According to HSE06 hybrid DFT, RuSrBa2Se6 (I4/m, tetragonal) has a magnetic moment of 0.00 μ_B/atom.
According to PET-OMat-S (machine-learned potential), AlNbTi2C2 (P6_3mc, hexagonal) has a formation energy per atom of -0.74 eV per atom.
At the DFT (PBEsol) level, RuNiLaGe2 (I-4m2, tetragonal) shows a cell volume per atom of 17.6 Å^3/atom.
According to vdW-DF2, WTi2 (I4/mmm, tetragonal) (-3% biaxial strain in the (001) plane) has a softest optical mode frequency at q = 0 (negative if unstable) of 172.7 1/cm.
According to r2SCAN+D3(BJ), Hf2Se3Te (Cm) (at 2 GPa) has a maximum distance from Se to its first-shell neighbors of 2.669 Å and a volume strain εV of -5.769 %.
At the HSE03 level, Mo2V5 (I4/mmm, tetragonal) (at 2.5 GPa) shows a cell volume per atom of 13.5 Å^3/atom.
At the r2SCAN0 level, PbHgSn4S2Te4 (Cm, monoclinic) shows a calculated band gap of 0.99 eV.
At the PBEsol+SOC level, Zn2BaP2 (P-3m1, trigonal) (on the lattice of SrZn2P2) shows a hole conductivity effective mass (directional harmonic mean) of 0.220 m_e.
According to HSE06+D3(BJ), InGeAsS (P3m1, trigonal) has a cell volume per atom of 24.0 Å^3/atom.
At the DFT (PBEsol) level, AlCu3S4 (I-42m, tetragonal) (+2.25% uniaxial strain along [001]) shows an electronic density of states near the Fermi level (within about 0.2 eV) of 0.653 states/eV per atom, an elastic strain energy of 1.270 meV per atom and a uniaxial tensile stress (negative in compression) of 1.149 GPa.
According to DFT (PBEsol), Sn2GeSi (C2, monoclinic) has a softest optical mode frequency at q = 0 (negative if unstable) of 50.34 1/cm.
According to DFT (PBEsol), SrO (P6_3mc, hexagonal) has an εs of 7.1. In the lab, SrO (rocksalt, Fm-3m) shows a static permittivity of 13.1.
At the MS-PBEl level, ZnCu2Mg3 (Cmmm, orthorhombic) shows an electronic density of states near the Fermi level (within about 0.2 eV) of 0.283 states/eV per atom.
According to HSE06 hybrid DFT, In4S4TeSe (Imm2, orthorhombic) has an electron effective mass m* of 0.26 m_e.
At the BLYP level, Al9MoNb2 (Fmmm, orthorhombic) (remark: doubtful: it includes the strain energy of another functional's geometry) shows a mixing enthalpy with respect to I4/mmm NbAl3 and I4/mmm MoAl3 of -3.383 meV per atom.
At the HSE06 hybrid DFT level, PbSn2SiO8 (Cmm2, orthorhombic) shows a calculated band gap of 2.13 eV.
According to r2SCAN meta-GGA, ZnCdSe2 (R3m, rhombohedral) (+2% biaxial strain in the (0001) plane) has a cell length a of 4.242 Å, a cell parameter along the c axis of 20.30 Å, a calculated density of 5.287 g/cm^3, an average nearest-neighbor distance ⟨dNN⟩ of 2.518 Å, a shortest Se–X distance (X in the first shell) of 2.447 Å and a maximum distance from Se to its first-shell neighbors of 2.653 Å.
At the vdW-DF level, Ba2Te2SeS (P1) (-2.4% biaxial strain in the (001) plane) shows a cell volume per atom of 38.5 Å^3/atom.
According to DFT (PBEsol), AuAg3La2Si4 (C222, orthorhombic) has a formation energy per atom of -0.59 eV per atom.
At the rSCAN level, delafossite AlAgO2 (R-3m, rhombohedral) (-2.25% uniaxial strain along [1-100]) shows a calculated band gap of 1.81 eV. Experiment gives unstrained AlAgO2 (3-layer polytype, R-3m) a band gap of 3.2 eV (powder, diffuse reflectance).
According to SevenNet-l3i5 (machine-learned potential), Hg5SSeTe3 (R3m, rhombohedral) has a softest optical mode frequency at q = 0 (negative if unstable) of 13.37 1/cm.
At the vdW-DF2 level, CuPtRuNb (Pmmm, orthorhombic) shows a formation energy per atom of -0.31 eV per atom.
At the optB88-vdW level, CuRuHf2 (Fm-3m, cubic) shows an electronic density of states near the Fermi level (within about 0.2 eV) of 0.751 states/eV per atom and an average vF of 3.752 10⁵ m/s.
According to SevenNet-l3i5 (machine-learned potential), ZnMgCsBO3Br2 (R3, rhombohedral) has a cell volume per atom of 26.6 Å^3/atom.